Simulation summary

As measured, unstrained Ir3Mo (P63/mmc) has a volume of 14.29 Å³/atom (diffraction). Calculations on hexagonal Ir3Mo in P6_3/mmc, No. 194 (under biaxial strain of +0.75% in the (0001) plane) with DFT-HSE06 yield a cell volume per atom of 14.3 A^3/atom.